Simulation summary

According to PET-OMat-S (machine-learned potential), NbWCo4 (P-6m2) has a formation enthalpy of -0.06 eV per atom.
According to PET-OMat-S (machine-learned potential), Ga2Ge2Te5 (P-3m1) (remark: doubtful: it includes the strain energy of another functional's geometry) has a formation enthalpy of -0.13 eV per atom.
According to DFT (PBEsol), InLiO (P4/mmm) has a formation enthalpy of -1.18 eV per atom.
According to DFT (PBEsol), Ge4TeSe3 (R3m) has a formation enthalpy of -0.20 eV per atom.
According to PBEsol+D3, Sn2SiGeO8 (Pmmm) (remark: doubtful: it includes the strain energy of another functional's geometry) has a formation enthalpy of -1.97 eV per atom.
According to AM05, PbBiInTe4 (I-4m2) (remark: doubtful: it includes the strain energy of another functional's geometry) has a formation enthalpy of -0.14 eV per atom.
At the PET-MAD-S 1.6+D3(BJ) (machine-learned potential) level, HfPtSe4 (P2/m) shows a formation enthalpy of -0.90 eV per atom.
At the PET-OMat-S (machine-learned potential) level, FeSi (P6/mmm) shows a formation enthalpy of -0.31 eV per atom. Measurements on FeSi (P213) find a formation enthalpy of -78.6 kJ/mol (298 K, calorimetry by Jounel et al.).
According to PW91, tetragonal ZrO2 (remark: doubtful: it includes the strain energy of another functional's geometry) has a formation enthalpy of -3.52 eV per atom. As measured, ZrO2 (phase not stated) has a formation enthalpy of -1086 kJ/mol (298 K).
According to DFT (PBE), VN (Fm-3m) has a formation enthalpy of -0.93 eV per atom. Experimentally, it has a formation enthalpy of -220 kJ/mol.
At the PBE+D3(BJ) level, SnSeTe (P3m1) shows a formation enthalpy of -0.12 eV per atom.
At the DFT (PBEsol) level, Ta6PtAl (Pm-3) shows a formation enthalpy of -0.29 eV per atom.
At the DFT (PBEsol) level, Ta2ZrTiO8 (Pmm2) shows a formation enthalpy of -2.86 eV per atom.
According to DFT (PBEsol), Ga2NP (P3m1) has a formation enthalpy of -0.23 eV per atom.
According to DFT (PBE), GdPt2AgZn2 (Imm2) has a formation enthalpy of -0.69 eV per atom.
According to DFT (PBEsol), Pb2TiCrO6 (P4/mmm) (remark: doubtful: it includes the strain energy of another functional's geometry) has a formation enthalpy of -2.08 eV per atom.